PBE gives In2GaP2As (Imm2) a calculated band gap of 0.33 eV.
PBEsol predicts that the CsInTe3(010) surface (P2_1/c) (13.3 Å thin film) has a calculated smallest direct gap of 1.181 eV.
PBEsol predicts that the BaZrS3(11-20) surface (P3m1) (4.5 Å thin film) has a calculated band gap of 2.59 eV. When bulk BaZrS3 (Pnma) is measured, the band gap is 1.78 eV (powder, diffuse reflectance).
PBEsol predicts that AlGaNP (Pmn2_1) has a highest zone-centre vibration of the computed cell of 649.7 cm⁻¹ and an energy of mixing from Ga2NP and Al2NP in the Pmn21 structure of 70.30 meV/atom.
rev-vdW-DF2 predicts that the (001) surface of δ′-Ti2N (I41/amd) (11.0 Å film) (remark: doubtful: it includes the strain energy of another functional's geometry) has a surface energy of 2.16 J/m².
PBEsol predicts that the RuIr(11-20) surface (P-6m2) (5.5 Å thin film) (remark: doubtful: it includes the strain energy of another functional's geometry) has a surface energy of 3.76 J/m².
r2SCAN predicts that BaCaPd4As4 (I4/mmm) has a density of 7.250 g/cm³, a mean distance to the nearest neighbour of 2.719 Å, a lattice constant a of 6.097 Å, a lattice constant c of 11.12 Å, a mean distance from Ba to its 16 nearest neighbours of 3.436 Å and a mean distance from Ca to its 16 nearest neighbours of 3.436 Å.
optB86b-vdW gives a neutral P vacancy (next to 4 Ga) in InGaAsP (Pmm2) (24-atom cell, from the pure elements) (remark: doubtful: it includes the strain energy of another functional's geometry) a formation energy of 2.50 eV.
LDA predicts that the Pb2SSe(110) surface (P4/mmm) (6.0 Å thin film) has a calculated smallest direct gap of 1.257 eV. In the lab, bulk PbS0.5Se0.5 (alloy, Fm-3m) shows a band gap of 0.33 eV (300 K).
PBEsol gives a (110)-oriented film of TaC (roughly 9 Å in thickness, outermost Ta sites occupied by Hf) a density of states within about 0.2 eV of the Fermi level of 0.367 states/eV per atom.
PBE gives NaLi2Ag2F5 (Imm2) (remark: doubtful: the cell and its end members may not have kept one structure) an energy of mixing from Na3Ag2F5 and Li3Ag2F5 in the Immm structure of 23.89 meV/atom.
PET-OMat-S (machine-learned potential) gives P at the Si position (P_Si) (site 2 of 3) in NbSi3C4 (P3m1) (1/12 substitution) a substitution energy of 0.56 eV.
PBE gives the ZrTiSi2(100) surface (Pmn2_1) (3.7 Å thin film) a surface energy of 1.88 J/m².
SevenNet-l3i5 (machine-learned potential) predicts that neutral antisite Co on the Pd sublattice (Co_Pd) in Fe4Co3Pd (Im-3m) (32-atom simulation cell, with respect to the elemental phases) has a formation energy of -0.92 eV.
PET-MAD-S 1.6 (machine-learned potential) predicts that CsRbZrF6 (P-3m1) has a formation energy of -3.71 eV per atom.
PBE+D3 predicts that the Si2GeSn(11-20) surface (R3m) (H-terminated 4.1 Å slab) has an electron affinity of 2.87 eV.
TPSS gives the B2 CsCl(110) surface (8.6 Å thin film) an ionization potential of 5.45 eV. Experiment gives CsCl (Pm-3m) an ionisation energy of 7.71 eV (photoelectric threshold).
MACE-MPA-0 (machine-learned potential) predicts that AlIn2GaO6 (R3) has a formation energy of -2.09 eV per atom.
SevenNet-0 (machine-learned potential) predicts that rock-salt RbCl (Fm-3m) has a volume of 37.8 Å³ per atom. In experiments on it, the volume is 35.63 Å³/atom (diffraction).
r2SCAN predicts that Si3Ge2Sn (P3m1) has a volume of 23.2 Å³ per atom.
r2SCAN predicts that the Al4P2AsSb(11-20) surface (R3m) (8.1 Å thin film) has a mean distance to the nearest neighbour of 2.389 Å, a distance between the film's outermost nuclei of 7.284 Å and a shortest distance between two atoms of 2.318 Å.
HSE06 gives a neutral Mo vacancy in a sheet of MoTe2 (36-atom cell) (remark: doubtful) an ionization potential of 4.94 eV.
revPBE gives the (101) surface of HfO2 (P42/nmc) (11.7 Å film) a calculated smallest direct gap of 4.478 eV. Measurements on bulk HfO2 (phase not stated) find a smallest direct gap of 5.9 eV.
PW91 gives InGaNAs (R3m) a density of states within about 0.2 eV of the Fermi level of 0.095 states/eV per atom.